At the PBEsol level, B3 BeSe (remark: without LO-TO splitting) shows a highest phonon wavenumber at q = 0 (without LO–TO splitting) of 512 cm-1. When BeSe (F-43m) is measured, the highest zone-centre phonon is 501 cm⁻¹ (film, Raman scattering).
According to r2SCAN+rVV10, monoclinic Sc₃BiSeTe₅ [Cm, #8] has a lowest ω_opt(Γ) (< 0 if imaginary) of 45.04 cm-1.
According to PBEsol, tetragonal Y₃Au₂Ge [P4/mmm, #123] has a lowest ω_opt(Γ) (< 0 if imaginary) of 38.57 cm-1, a 300 K lattice-scattering resistivity in the basal plane of 54.75 μΩ-cm, a 300 K lattice-scattering resistivity along c of 83.95 μΩ-cm, a dimensionless electron–phonon coupling λel-ph of 0.811 and an electronic mean free path ℓ at 300 K of 3.023 nm.
According to mBEEF, hexagonal W [P6/mmm, #191] has a volume per atom of 15.8 Å3/atom. Measurements on W (Im-3m) find a volume of 15.85 Å³/atom (298 K, diffraction).
According to PBEsol, trigonal TaTiN [P3̄m1, #164] (remark: without LO-TO splitting) has a highest phonon wavenumber at q = 0 (without LO–TO splitting) of 607 cm-1.
According to PBEsol, monoclinic MgZnHfTiN₄ [P2/m, #10] (-1.2% (001) biaxial strain) has a strain energy of 4.405 meV/atom and an average in-plane normal stress (+ tensile, − compressive) of -5.785 GPa.
At the PBEsol level, tetragonal ThNBr [P4/nmm, #129] (-1% (001) biaxial strain) (remark: doubtful: it relaxed to a cell whose proportions differ from the given one's by over 8%) shows a volume per atom of 20.7 Å3/atom.
According to vdW-DF2, tetragonal SnO₂ [I4̄, #82] has a volume per atom of 25.1 Å3/atom. Measurements on SnO2 (P42/mnm) find a volume of 11.91 Å³/atom (diffraction).
At the LDA level, trigonal Mg₂SrS₃ [P3̄m1, #164] shows a reciprocal of the direction-averaged inverse hole effective mass of 0.451 m0, a Hill shear modulus of 43.61 GPa, an aggregate Young's modulus Y (VRH) of 109.1 GPa, an elastic stiffness c11 of 124.1 GPa and an elastic stiffness c12 of 45.62 GPa.
According to HSE06, ZrCoNiSi2 [I-4m2] (remark: without LO-TO splitting) has a highest phonon wavenumber at q = 0 (without LO–TO splitting) of 489 cm-1.
At the SOGGA11 level, tetragonal MgCdHg₂S₄ [I4̄2m, #121] shows a lowest ω_opt(Γ) (< 0 if imaginary) of 32.58 cm-1.
According to PBEsol+DMFT, tetragonal CrPb₂ [I4/mmm, #139] (remark: not the ground state) has a calculated E_gap of 0.00 eV.
According to MACE-MPA-0 (machine-learned potential), In3AlSb2As2 [R3m] (+2.4% biaxial strain in the (0001) plane, other dimensions held) (remark: without LO-TO splitting) has a highest phonon wavenumber at q = 0 (without LO–TO splitting) of 294 cm-1.
At the MACE-MPA-0 (machine-learned potential) level, hexagonal Zr₄InAl [P6̄m2, #187] shows a formation enthalpy of -0.30 eV atom⁻¹.
At the HSE06 level, orthorhombic KCN [Pmmn, #59] (+2.25% [001]/[100] shear strain) shows a calculated minimum direct band gap of 7.131 eV.
At the PBEsol+DMFT level, hexagonal NiCo₂Sn₂ [P6̄m2, #187] (remark: not the ground state) shows a calculated E_gap of 0.00 eV.